1. Pt3PdFe3 in R3, constrained to the Co3PdFe3 lattice: PBE density of states within about 0.2 eV of the Fermi level 1.175 states/eV per atom, spin polarisation near the Fermi level -5.08 %, largest spin moment on one atom 2.397 μB
2. MgGeO3 in C2/m, under biaxial strain of -1.5% in the (001) plane: PBEsol (remark: doubtful) hole mass (harmonic mean over directions) 4.118 m_e
3. Li2N2S3O3 in C2, +2% uniaxial strain along [100]: r2SCAN mean electron mass 2.11 electron masses
4. PdTe2 in Pa-3, under 2 GPa pressure: PBE lowest optical phonon at the zone centre (negative if imaginary) 37.89 cm⁻¹
5. wurtzite ZnSe in P6_3mc: PBEsol elastic constant C33 122.9 GPa, elastic constant C44 23.20 GPa
6. Li3SbS4 in I-43m: AM05 volume 19.8 Å³ per atom
7. CdSnO2 in P4mm: TASK hole mass (harmonic mean over directions) 0.755 m_e
8. cinnabar (HgS) in P3221: revPBE+D3(BJ) lowest optical phonon at the zone centre (negative if imaginary) 34.95 cm⁻¹
9. β-quartz SiO2: PBE+D3(BJ) calculated smallest direct gap 5.822 eV [experiment: SiO2 (P42/mnm): optical gap = 8.75 eV (single crystal, 290 K, optical absorption threshold)]
10. Sn2Si3Ge5 in C2, -3% uniaxial strain along [100]: GFN1-xTB (tight binding) volume 24.4 Å³ per atom
11. NaLaZr2O6 in I-42m: MACE-MPA-0 (machine-learned potential) lowest optical phonon at the zone centre (negative if imaginary) -131.6 cm⁻¹
12. RbFeZrF7 in Cmcm: PBE+U net moment 0.40 μB per atom
13. B1 YSe, under 3 GPa pressure: PBEsol lattice constant a 5.631 Å, density 6.245 g/cm³, mean distance to the nearest neighbour 2.815 Å, shortest distance from Se to its first shell of neighbours 2.815 Å, longest distance from Se to its first shell of neighbours 2.815 Å, change in volume -3.166 % [experiment: YSe (rock-salt, Fm-3m) at ambient pressure: a = 5.71 Å]
14. K2PdCl4 in P4/mmm: PET-OMAD-S+D3(BJ) (machine-learned potential) volume 26.4 Å³ per atom [experiment: volume = 28.77 Å³/atom (diffraction)]
15. Sc2ZrO5 in Cmc21: PBE volume 13.8 Å³ per atom
16. In2Al2N3As in Cm, +2.4% strain along [010], no Poisson relaxation: PBEsol mean distance to the nearest neighbour 2.038 Å, shortest distance from Al to its first shell of neighbours 1.880 Å, longest distance from Al to its first shell of neighbours 2.070 Å